Calculated properties

1. TiN (titanium nitride): LAK density of states within about 0.2 eV of the Fermi level 0.420 states/eV per atom, mean Fermi velocity 7.185 10⁵ m/s, shear modulus (Hill average) 188.1 GPa, Young's modulus (Hill average) 459.9 GPa, elastic constant C11 580.6 GPa, elastic constant C12 124.5 GPa [observed: shear modulus = 173 GPa (Brillouin scattering), Young's modulus = 440 GPa, C11 = 625 GPa (cubic), C12 = 165 GPa (cubic)]
2. orthorhombic Au₃Ag₃Sn₂ (space group Pmm2): DFT (PBEsol) lattice constant a 3.028 Å, lattice constant b 9.398 Å, lattice constant c 5.309 Å, density 12.66 g/cm³, mean distance to the nearest neighbour 2.883 Å, shortest distance from Ag to its first shell of neighbours 2.834 Å
3. monoclinic GaAl₂BN₄ (space group Cm): PBE+D3(BJ) (remark: without LO-TO splitting) highest zone-center phonon frequency 904 cm⁻¹
4. orthorhombic PtNi₅ (space group Cmmm), ε_[001] = -2%, uniaxial: DFT (PBE) volume 11.7 Å³ per atom
5. orthorhombic PdNi₃ (space group Pmmm): TPSS theoretical band gap 0.00 eV
6. rock salt zinc telluride: DFT-LDA elastic constant C44 21.06 GPa, Poisson's ratio (Hill average) 0.325, longitudinal speed of sound in a polycrystal 3.842 km/s, transverse speed of sound in a polycrystal 1.955 km/s, elastic Debye temperature 231.6 K [observed: ZnTe (F-43m): Poisson's ratio = 0.3, longitudinal speed of sound = 3.8 km/s (298 K); ZnTe (zincblende, F-43m): Debye temperature = 223 K (from elastic constants, low-temperature limit)]
7. dhcp palladium (space group P6₃/mmc): EAM (force field) bulk modulus 194 GPa [observed: Pd (Fm-3m): bulk modulus = 190 GPa (powder, X-ray diffraction in a diamond anvil cell to 80 GPa)]
8. WMoSe4 (space group P-6m2): PBE+D3(BJ) volume 19.7 Å³ per atom
9. monoclinic ScGaAl₂N₄ (space group Cm), +2.4% isotropic strain within the (010) plane: DFT (PBE) lowest optical phonon at the zone centre (negative if imaginary) 167.5 cm⁻¹, mean electronic relative permittivity 5.671, long-wavelength refractive index (mean over directions) 2.381
10. rock salt copper(I) chloride: DFT (PBEsol) lattice constant a 5.016 Å, density 5.211 g/cm³, mean distance to the nearest neighbour 2.508 Å, shortest distance from Cu to another atom 2.508 Å [observed: CuCl (phase not stated): density = 4.14 g/cm³ (cubic crystals)]
11. Ba2HfReO6 (space group P4/mmm): rSCAN (remark: doubtful: it includes the strain energy of another functional's geometry) formation energy -2.90 eV per atom
12. chalcopyrite BeGeP₂: HSE06@PBE theoretical band gap 1.50 eV
13. trigonal TiSnS₃Se (space group P3m1): PBE+D3(BJ) volume 21.2 Å³ per atom
14. triclinic Mo₆PbSe₄S₄ (space group P1̄): DFT (PBEsol) (remark: doubtful: it includes the strain energy of another functional's geometry) formation energy -0.65 eV per atom
15. PbSrTi2O6 (space group P4/mmm): MACE-MPA-0+D3(BJ) (machine-learned potential) formation energy -2.95 eV per atom
16. trigonal ScGe₂SbSe₅ (space group P3m1): GW (G0W0 from PBE) theoretical smallest direct gap 0.921 eV